Calculated properties

Bi$_{2}$CaO$_{4}$ [#166], (0001) surface by r2SCAN+U → IP 4.7 eV
Ac$_{2}$B$_{15}$ [#166], (0001) surface by r²SCAN → IP 3.9 eV
AgTlCs$_{2}$Cl$_{6}$ [#225], (110) surface by r2SCAN+rVV10 → IP 6.6 eV
Ba3In2O5Cl2 [I4/mmm], (001) surface by r²SCAN → IP 5.7 eV
CuO [#2], (001) surface by r2SCAN+U+rVV10 → IP 5.6 eV; vs lab value: CuO (monoclinic, C2/c): ionisation energy = 5.42 eV
LaInS2 [P63/mmc], (0001) surface by r2SCAN+rVV10 → IP 5.2 eV
SnCaO$_{3}$ [#148], (0001) surface by r²SCAN → IP 4.4 eV; vs lab value: SnCaO3 (Pnma): ionisation energy = 8.305 eV (film, 12 nm, in situ UPS)
ZnMg$_{2}$N$_{2}$ [#139], (110) surface by r²SCAN → IP 4.5 eV
wurtzite-derived BeCN$_{2}$, (010) surface by r²SCAN → IP 6.6 eV
Ca$_{3}$BN$_{3}$ [#123], (110) surface by r²SCAN → IP 2.8 eV
Mg15Te4Se11 [P3m1], (11-20) surface by r²SCAN → IP 5.8 eV
Te$_{4}$S$_{5}$ [#5], (100) surface by r2SCAN+rVV10 → IP 5.4 eV